Formula, Symmetry, experimental value, Functional, Remark, Result
V₂O₈S, Pnma, -, r²SCAN + spin-orbit coupling, -, valence-band spin splitting 0.00 meV; linear-in-k valence-band spin-splitting parameter 0.00 eV Å; conduction-band spin splitting 0.00 meV; k-linear conduction-band spin-splitting coefficient 0.00 eV Å
Bi₂MnCa, P4/nmm, -, r²SCAN+rVV10, -, interband contribution to ε_2 at 0.5 eV 7.2; interband contribution to ε_2 at 0.75 eV 5.3; interband contribution to ε_2 at 1 eV 4.9; interband contribution to ε_2 at 1.25 eV 8.1; interband contribution to ε_2 at 1.5 eV 11; interband contribution to ε_2 at 2 eV 9.5
GaIr₂Sr₂Si, P4mm, -, r2SCAN, -, Ir–Si nearest-neighbor distance 2.39 angstrom; Ir–Ga nearest-neighbor distance 2.54 angstrom; Sr–Ga nearest-neighbor distance 3.19 angstrom; Sr–Ir nearest-neighbor distance 3.19 angstrom
InPdY₂, P4/mmm, -, r2SCAN, -, volume 24.0 Å3/atom
In₂TaTi, P4/mmm, -, r2SCAN, -, CIE 1976 lightness 75; redness (a*) 1; CIELAB b* 2; chroma (C*_ab) 2
Pu₂UAcO₈, Pmmm, -, r2SCAN, -, magnetization M 0.75 Bohr magnetons per atom
ZnNiCoZr, F-43m, -, r2SCAN, "metallic, and in good metals electrons carry most of the heat", Pugh ratio (K/G) 2.37; speed of longitudinal sound waves 5.38 km/s; transverse elastic wave velocity v_t 2.80 km/s; average elastic wave velocity v_m 3.13 km/s; T_D 387 K; minimum phonon thermal conductivity 1.1 W/mK
C₂₈H₂₈N₂O₄, P-1, -, r²SCAN+rVV10 shifted to the HSE06 gap, -, refractive index at 589 nm for light polarized at 38° to b 1.54; index of refraction at 18° to the a-axis for a wavelength of 589 nm 1.99; 589 nm refractive index for polarization 30° off the c-axis 2.28
HgF, I4/mmm, volume = 18.25 Å³/atom (diffraction), r²SCAN+rVV10, -, volume 17.8 Å3/atom
NiAg₃Cl₆, R-3, -, r²SCAN+U, -, spontaneous magnetization 0.052 T; spin polarisation at the Fermi level 90 %
GaCaTeO₆, P-31c, -, r2SCAN, -, shear modulus μ 41.6 GPa; Young modulus 110 GPa; Poisson's coefficient ν 0.33; density ρ 4.83 g/cm³; inverse volume compressibility 96.2 GPa; universal anisotropy 0.84
LiBrO₄·3H₂O, P6₃mc, -, r²SCAN+rVV10, -, effective mass of electrons in the (001) plane 0.96 mₑ; effective mass of electrons along the crystallographic c axis 0.90 mₑ
B2 BaTe, -, -, r²SCAN + spin-orbit coupling, -, valence-band spin splitting 0.00 meV; linear-in-k valence-band spin-splitting parameter 0.00 eV Å; conduction-band spin splitting 0.00 meV; k-linear conduction-band spin-splitting coefficient 0.00 eV Å
Mn₄O₇F, C2, -, r²SCAN+U, -, E_form -1.93 eV per atom
Y3RuZn2, P4/mmm, -, r2SCAN, -, volume-normalised absorption cross-section of a small spherical particle in water over 400–700 nm 18 μm²/μm³; volume-normalised absorption cross-section of a small spherical particle in water over 700–1350 nm 8.0 μm²/μm³
RbK2Bi, Fm-3m, -, HSE06, -, computed band gap E_g 0.83 eV